Compound & Symmetry & Case & Method & Remark & Volume [Å³ per atom] & expt. \\
\hline
fluorite-type CoSi2 & Fm-3m & +1.2% biaxial strain in the (001) plane & GFN1-xTB (tight binding) & - & 14 & unstrained CoSi2 (Fm-3m): volume = 12.87 Å³/atom (diffraction) \\
GeSb2Te4 & I-4m2 & - & rev-vdW-DF2 & - & 32 & - \\
Ta4Nb2N3 & C2/m & - & MACE-MPA-0 (machine-learned potential) & - & 14 & - \\
Ba$_{3}$Mg$_{2}$Bi$_{3}$ & No. 115 & - & PBE & - & 40 & - \\
Sr$_{5}$Hg$_{4}$Al & No. 123 & - & PBEsol & doubtful & 30 & - \\
NbZr$_{3}$O$_{8}$ & No. 25 & - & SevenNet-0 (machine-learned potential) & - & 12 & - \\
Cr3Si-type V$_{3}$Au & - & - & PBEsol & - & 14 & V3Au (Pm-3m): volume = 15.57 Å³/atom (diffraction) \\
SnGe$_{3}$O$_{8}$ & No. 3 & - & PET-OMat-S (machine-learned potential) & - & 10 & - \\
L12 Fe3Al & Pm-3m & spins alternating (111) planes & PBEsol & - & 11 & - \\
LiInPI & No. 160 & at 2 GPa & PBEsol & - & 23 & - \\
AlBN$_{2}$ & No. 160 & +2% biaxial strain in the (0001) plane & TPSS & - & 9 & - \\
GaAl7N8 & P3m1 & at 3 GPa & PET-OMat-S+D3(BJ) (machine-learned potential) & - & 10 & - \\
Au$_{2}$CuIn$_{3}$Sn$_{6}$ & No. 156 & - & PET-OMat-S (machine-learned potential) & - & 26 & - \\
BaCaTi$_{2}$O$_{6}$ & No. 123 & - & CHGNet 0.3.0 (machine-learned potential) & - & 12 & - \\
Ga$_{2}$SeS & No. 164 & P-3m1 order with 17% unlike pairs & PBE+D3(BJ) & - & 23 & - \\
TaMo3S5Se3 & Pm & -1.5% uniaxial strain along [001] & GFN1-xTB (tight binding) & - & 18 & - \\